Al3Zr5 [I4/mcm, No. 140] | r²SCAN (remark: the magnetic order is undecided) | net magnetic moment μ: 0.32 μB per atom
K2SnTe5 [I4/mcm, No. 140] | r2SCAN+rVV10 | computed band gap Eg: 0.76 eV
Cu2CdSnTe4 [I-42m] | r2SCAN+rVV10 (remark: without spin-orbit coupling) | computed band gap Eg: 0.17 eV
Au4Pd4Sc(301) [I4/mmm, No. 139] | r²SCAN | E_vac − EF: 4.82 eV
AgK [R-3m, No. 166] | the RPA on formation and cohesion (on r2SCAN's orbitals) | RPA formation energy: 0.09 eV/atom
Sr3Ga2O6 [R-3m] | HSE06 | computed smallest direct gap: 4.44 eV | computed Eg^SOC: 4.39 eV
cubic barium stannate | r²SCAN | interband spacing to the next-higher band at the electron band edge: 3.98 eV | minimum splitting between the top two valence bands near the VBM: 0.00 eV | hole effective mass in the lightest direction: 1.94 m₀ | hole effective mass in the heaviest direction: 1.94 m₀ | absolute VBM offset between spin channels: 0.00 eV | energy separation between the highest and second-highest valence bands at the VBM k-point: 0.00 eV
HfSc(10-11) [P-6m2, No. 187] | PBEsol | surface energy σ: 1.63 J/m²
ordered Mg0.25Zn0.75Se(110) [I-42m, No. 121] | r2SCAN+rVV10 | VBM depth below vacuum (semi-local functional): 6.12 eV | electron affinity Eea calculated with a semilocal XC functional: 3.93 eV
Bi2CaMn2 [P-3m1, No. 164] | r²SCAN | maximum on-site magnetic moment: 4.33 Bohr magnetons | magnetisation μ0M: 0.00 T | FM stabilisation energy against the most favourable competing order: -206 meV per magnetic atom; vs observed: ordered moment 3.85 μB (trigonal CaAl2Si2-type, for Mn, neutron diffraction)
lanthanum zirconate pyrochlore(211) | r²SCAN (remark: a learned potential puts a cut that couldn't be used 0.42 J/m² lower) | electron affinity Eea calculated with a semilocal XC functional: 1.04 eV | VBM depth below vacuum (semi-local functional): 5.65 eV
Cu3Au-type MgPt3(111) | RPA, on RPBE's structures | E_ads(H) from the RPA: -0.55 eV | CO adsorption energy (RPA): -1.38 eV | RPA relative adsorption energy Ead(H) − Ead(CO): 0.83 eV
Al4Ta11 [P2/m, No. 10] | r²SCAN | bulk modulus K: 185 GPa
Cu2GaTe3 [Cc, No. 9] | r²SCAN | bulk modulus K: 57 GPa
CaAl2As2O7 [R-3c] | r²SCAN | net magnetic moment μ: 0.00 μB per atom
AsSZr(211) [P4/nmm, No. 129] | r2SCAN+rVV10 | E_vac − EF: 4.85 eV